First-principles data

We ran MACE-MPA-0+D3(BJ) (machine-learned potential) on Ba2OI2 [Cmmm] and found that its mean atomic volume is 34.5 A^3/atom. We ran LAK on Co2AgAl2 [I4/mmm] (remark: doubtful: it includes the strain energy of another functional's geometry) and found that its formation enthalpy is -0.09 eV per atom. When Sr2CuWO6 [Fm-3m] is calculated with SCAN (remark: doubtful: it includes the strain energy of another functional's geometry), the formation enthalpy is -2.51 eV per atom. When ScSn2BiO6 [Imm2] ((001) biaxial strain, ε = -3%) is calculated with DFT (PBE), the computed direct band gap is 1.114 eV. We ran DFT (PBEsol) on HfSnO4 [P-4m2] and found that its mean atomic volume is 11.2 A^3/atom. We ran HSE06@PBE on ordered Mg0.5Hg0.5Se [P3m1] and found that its computed direct band gap is 0.977 eV. We ran DFT (PBE) on rock-salt YBi and found that its cell length a is 6.327 Å, its density is 7.812 g cm⁻³ and its mean NN distance is 3.164 Å. Experiment gives it a = 6.261 Å. We ran DFT-LDA on PdPtTe2Se2 [P2/m] and found that its mean atomic volume is 21.5 A^3/atom.